First-principles data

DFT (LDA) run on Al2 Ba3 Si2 (Immm, No. 71), (100) biaxial strain, ε = +3% finished: V/N = 30.8 Å^3/atom; vs experiment: unstrained Al2 Ba3 Si2 (Immm): volume 29.86 Å³/atom (diffraction)
MACE-MPA-0 (machine-learned potential) run on Ge1 Si4 Sn1 (Cm, No. 8), +0.8% [100] uniaxial strain finished: V/N = 24.8 Å^3/atom
rev-vdW-DF2 run on ordered GeS0.5Se0.5 (Pmn21, No. 31), (010) biaxial strain, ε = -3% finished: E_strain = 14.39 meV per atom, mean in-plane stress σ_∥ (positive = tensile) = -3.564 GPa
PBE+D3(BJ) run on GaAlP2N4 (Pmm2) finished: volumetric mass density = 4.039 g/cm3, avg. NN distance r_NN = 1.830 Å, a = 3.347 Å, cell parameter along the b axis = 4.040 Å, cell length c = 6.527 Å, average distance from the P site to its 3 nearest neighbors = 1.899 Å